AgScCa<sub>2</sub>S<sub>4</sub> (P2/m), +1.2% uniaxial strain along [100] by r2SCAN -> reciprocal of the direction-averaged inverse hole effective mass 0.607 mₑ, strain-induced change in total energy 0.869 meV per atom, σ (uniaxial, tension positive) 1.177 GPa
AlAg<sub>2</sub>NaCl<sub>6</sub> (R3) by PBEsol -> reciprocal of the direction-averaged inverse hole effective mass 2.843 mₑ, G<sub>VRH</sub> 9.92 GPa, modulus of elasticity (Hill average) 27.19 GPa, c<sub>11</sub> 56.83 GPa, c<sub>12</sub> 35.94 GPa
Ba9Te2SeC9 (P-62m) by rSCAN -> reciprocal of the direction-averaged inverse hole effective mass 1.642 mₑ
CsLiHgTe2 (I-4m2) by MS0 -> reciprocal of the direction-averaged inverse hole effective mass 0.360 mₑ
C<sub>6</sub>H<sub>14</sub>N<sub>8</sub>NiO<sub>2</sub> (P2<sub>1</sub>/c), at 8 GPa by SCAN (remark: doubtful) -> reciprocal of the direction-averaged inverse hole effective mass 3.459 mₑ
ordered AuAlTe<sub>0.25</sub>Se<sub>1.75</sub> (Pm) by r2SCAN -> reciprocal of the direction-averaged inverse hole effective mass 0.444 mₑ
InAlAgLiS<sub>4</sub> (I-4) by SG4 -> reciprocal of the direction-averaged inverse hole effective mass 1.526 mₑ
C<sub>6</sub>H<sub>12</sub>Se<sub>2</sub> (P-1), at 0.5 GPa by rVV10 (remark: doubtful) -> reciprocal of the direction-averaged inverse hole effective mass 3.519 mₑ
K<sub>2</sub>Ge<sub>2</sub>Se<sub>5</sub> (P2<sub>1</sub>/c) by PBEsol (remark: doubtful) -> reciprocal of the direction-averaged inverse hole effective mass 2.039 mₑ
β-FeSi<sub>2</sub>, -1.5% biaxial strain in the (100) plane by GLLB-SC -> reciprocal of the direction-averaged inverse hole effective mass 0.242 mₑ [observed: unstrained FeSi2 (Cmce): hole mass = 0.9 m_e (multi-band fit to Udono's measured conductivity)]
tetragonal Ca2HFBr2 (P-4m2) by r2SCAN -> reciprocal of the direction-averaged inverse hole effective mass 1.440 mₑ
ordered Ga<sub>0.125</sub>Al<sub>0.875</sub>P<sub>0.25</sub>As<sub>0.75</sub> (Pm) by HLE17 -> reciprocal of the direction-averaged inverse hole effective mass 0.304 mₑ
C4H6N6O3 (C2/c), +2.4% biaxial strain in the (001) plane, other dimensions held by r²SCAN+D3(BJ) (remark: doubtful) -> reciprocal of the direction-averaged inverse hole effective mass 5.613 mₑ
TaLuO<sub>4</sub> (I4<sub>1</sub>/amd) by SCAN -> reciprocal of the direction-averaged inverse hole effective mass 1.558 mₑ, median ħω of optical transitions 9.252 eV
KTaO3 (Pm-3m), +1% biaxial strain in the (110) plane by HSE06 (remark: doubtful) -> reciprocal of the direction-averaged inverse hole effective mass 1.451 mₑ
CdBaS<sub>2</sub>O<sub>8</sub> (R-3) by r2SCAN (remark: doubtful) -> reciprocal of the direction-averaged inverse hole effective mass 3.616 mₑ
BaLi<sub>2</sub>GeSTeSe<sub>2</sub> (Cm) by TASK -> reciprocal of the direction-averaged inverse hole effective mass 0.857 mₑ
C<sub>4</sub>H<sub>10</sub>Te (P1) by MS-PBEl -> reciprocal of the direction-averaged inverse hole effective mass 3.555 mₑ
SnC (P63mc), +0.8% uniaxial strain along [11-20] by TPSS -> reciprocal of the direction-averaged inverse hole effective mass 0.185 mₑ
vacancy-ordered double perovskite Rb<sub>2</sub>SeBr<sub>6</sub>, at 4 GPa by r2SCAN (remark: doubtful) -> reciprocal of the direction-averaged inverse hole effective mass 0.861 mₑ
SrHOBr (P63mc), on the lattice of SrHOCl by r2SCAN -> reciprocal of the direction-averaged inverse hole effective mass 1.450 mₑ
SnSe (I4/m), +1.6% biaxial strain in the (001) plane, other dimensions held by PBEsol -> reciprocal of the direction-averaged inverse hole effective mass 0.470 mₑ, strain-induced change in total energy 1.488 meV per atom, average of the two in-plane principal stresses (tension taken as positive) 0.475 GPa [observed: unstrained SnSe (orthorhombic, Pnma): hole mass = 0.15 m_e (density-of-states)]
YNbO4 (I41/amd) by PBEsol -> reciprocal of the direction-averaged inverse hole effective mass 1.493 mₑ, G<sub>VRH</sub> 42.61 GPa, modulus of elasticity (Hill average) 115.7 GPa, c<sub>11</sub> 236.0 GPa, c<sub>12</sub> 70.75 GPa
Mg<sub>2</sub>PbSnSe<sub>2</sub>Te<sub>2</sub> (P3m1), -2% biaxial strain in the (0001) plane by WC -> reciprocal of the direction-averaged inverse hole effective mass 0.562 mₑ, strain-induced change in total energy 5.365 meV per atom, average of the two in-plane principal stresses (tension taken as positive) -1.408 GPa
Al7As4Sb3 (R3) by PBEsol -> reciprocal of the direction-averaged inverse hole effective mass 0.210 mₑ
C<sub>2</sub>N<sub>2</sub>Te (Cmce), at 1.5 GPa by rVV10 -> reciprocal of the direction-averaged inverse hole effective mass 0.877 mₑ
ordered InAl<sub>0.5</sub>Ga<sub>0.5</sub>Se<sub>3</sub> (P1) by PBEsol -> reciprocal of the direction-averaged inverse hole effective mass 0.296 mₑ
ordered HfS<sub>0.5</sub>Se<sub>1.5</sub> (P3m1) by r2SCAN -> reciprocal of the direction-averaged inverse hole effective mass 0.281 mₑ
RbBrCl<sub>2</sub> (R-3m), -1% biaxial strain in the (0001) plane by rSCAN -> reciprocal of the direction-averaged inverse hole effective mass 2.197 mₑ
RbKCl2F12 (R-3), +2% biaxial strain in the (11-20) plane by PBEsol (remark: doubtful) -> reciprocal of the direction-averaged inverse hole effective mass 5.330 mₑ
monoclinic C12H8AgN5O3 (C2, no. 5) by vdW-DF -> reciprocal of the direction-averaged inverse hole effective mass 3.863 mₑ
MgRb<sub>2</sub>Br<sub>2</sub>Cl<sub>2</sub> (I4/mmm) by r²SCAN+SOC (remark: doubtful) -> reciprocal of the direction-averaged inverse hole effective mass 1.485 mₑ